Computed values

ordered In0.4Ga0.2Al0.4Sb (Imm2) was studied in hybrid DFT (HSE06), where its calculated smallest valence-to-conduction band gap at the same k-point equals 0.993 eV.
Within DFT (PBEsol), Mg6ZrS8 (Fm-3m) is found to have a formation energy of -1.5 eV/atom.
Nb3Ti2Mo4 (P-3m1) (on the lattice of Nb3W2Mo4) was studied in DFT (r2SCAN), where its ρab (phonon-limited, 300 K) equals 37.34 μΩ cm, its phonon-limited resistivity along the c axis at 300 K equals 38.14 μΩ cm, its electron-phonon interaction constant lambda equals 0.902 and its 300 K electron mean free path equals 2.683 nm.
ordered Ca4NBiTe0.5Se0.5 (Amm2) was studied in DFT (PBEsol) (remark: doubtful), where its static relative permittivity equals 26.
HfAgZn2 (Fm-3m) was studied in DFT-LDA (remark: without LO-TO splitting), where its ω_max(Γ) equals 206 1/cm.
ordered In0.25Ga0.25Al0.5N (R-3m) (at 20 GPa) was studied in hybrid DFT (HSE06), where its calculated band gap Eg equals 4.0 eV.
Within DFT (r2SCAN), lime (CaO) (-2% biaxial strain in the (110) plane) (remark: without LO-TO splitting) is found to have an ω_max(Γ) of 341 1/cm. Experimentally, unstrained CaO (Fm-3m) has a highest zone-centre phonon of 295 cm⁻¹ (infrared dielectric response).
CaCdZn2S4 (Amm2) (-1.5% uniaxial strain along [100]) was studied in DFT (r2SCAN), where its calculated band gap Eg equals 2.1 eV.
Within DFT (PBEsol), CuAu-ordered CuGaS2 is found to have a conduction-band effective mass of 0.12 mₑ. When CuGaS2 (I-42d) is measured, the electron mass is 0.13 m_e (phase-shift-difference).
BaScAgTe2Se (Cmcm) was studied in DFT (PBEsol), where its longitudinal wave velocity of the polycrystalline aggregate equals 3.613 km/s, its transverse sound velocity vt of the polycrystalline aggregate equals 2.043 km/s and its θD from the mean sound velocity equals 224.2 K.
Cr2Tl (I4/mmm) was studied in DFT (PBEsol), where its volume per atom equals 15 Å³ per atom.
2H-TaSe2 (P63/mmc) (+1.12% shear strain between [1-100] and [0001]) was studied in r2SCAN+D3(BJ)-ATM, where its DOS near EF (about ±0.2 eV) equals 0.783 states/eV per atom, its strain-induced change in total energy equals 0.072 meV atom⁻¹ and its shear stress equals 0.091 GPa.
Cd3SbBr2Cl (Pm) was studied in DFT (PBEsol), where its longitudinal wave velocity of the polycrystalline aggregate equals 2.287 km/s, its transverse sound velocity vt of the polycrystalline aggregate equals 1.156 km/s and its θD from the mean sound velocity equals 115.7 K.
Within PET-OMAD-S+D3(BJ) (machine-learned potential), B4NAs2Sb (I-42m) (at 0.5 GPa) is found to have a lowest zone-center optical phonon frequency (negative if imaginary) of 197.5 1/cm.
Sc3InO (Pmmm) was studied in rev-vdW-DF2, where its DOS near EF (about ±0.2 eV) equals 0.596 states/eV per atom.
BeInAlTeSe3 (P1) (at 6 GPa) was studied in r2SCAN+D3(BJ)-ATM (remark: without LO-TO splitting), where its ω_max(Γ) equals 521 1/cm.
Mg2AlSi (Amm2) (on the lattice of Mg2GaSi) was studied in DFT (r2SCAN), where its calculated band gap Eg equals 0.0 eV.
Within rev-vdW-DF2, Nb3CN2 (Amm2) is found to have a volume per atom of 12 Å³ per atom.
LiRhS2 (P-3m1) (+4.5% shear strain between [0001] and [1-100]) was studied in DFT (r2SCAN), where its lowest zone-center optical phonon frequency (negative if imaginary) equals 136.8 1/cm, its average high-frequency dielectric constant equals 11.67 and its n_avg (long-wavelength limit, mean over directions) equals 3.416.
Within DFT (PBEsol), V2TiSiC4 (P3m1) (remark: without LO-TO splitting) is found to have an ω_max(Γ) of 750 1/cm.
BaNi2P2 (I4/mmm) was studied in HSE12 (remark: doubtful: it relaxed to a cell whose proportions differ from the given one's by over 8%), where its DOS near EF (about ±0.2 eV) equals 0.407 states/eV per atom.
Ti2Pt2NiCuAl2 (P-4m2) was studied in PET-OMat-S (machine-learned potential) (remark: without LO-TO splitting), where its ω_max(Γ) equals 316 1/cm.
Within vdW-DF3-opt2, YAu2Si2 (I4/mmm) (remark: without LO-TO splitting) is found to have an ω_max(Γ) of 484 1/cm.
IrRhCdPb (F-43m) was studied in DFT-LDA, where its volume per atom equals 17 Å³ per atom.
CeSeH (P6_3/mmc) was studied in hybrid DFT (HSE06), where its magnetization M equals 0.3 μB per atom.
Within MACE-MPA-0 (machine-learned potential), SrPbTi2SnO8 (Cm) (remark: without LO-TO splitting) is found to have an ω_max(Γ) of 629 1/cm.
Ti2Sn (I4/mmm) was studied in MACE-MPA-0 (machine-learned potential), where its lowest zone-center optical phonon frequency (negative if imaginary) equals 170.7 1/cm.
Within DFT (r2SCAN), HfGe2 (Fddd) (remark: without LO-TO splitting) is found to have an ω_max(Γ) of 241 1/cm.
Within rVV10, β-InSe (P6_3/mmc) (-1% uniaxial strain along [11-20]) is found to have a strain-induced change in total energy of 0.436 meV atom⁻¹ and a uniaxial stress (+ tensile, − compressive) of -0.450 GPa.
Tl3Ga3SeS2Te3 (P1) (at 1 GPa) was studied in HSE06+D3(BJ), where its calculated band gap Eg equals 0.8 eV.
ZnIn4Sb4S (R3m) was studied in DFT (PBEsol), where its formation energy equals -0.1 eV/atom.
NaYRuH6 (F-43m) was studied in hybrid DFT (HSE06), where its calculated band gap Eg equals 3.9 eV.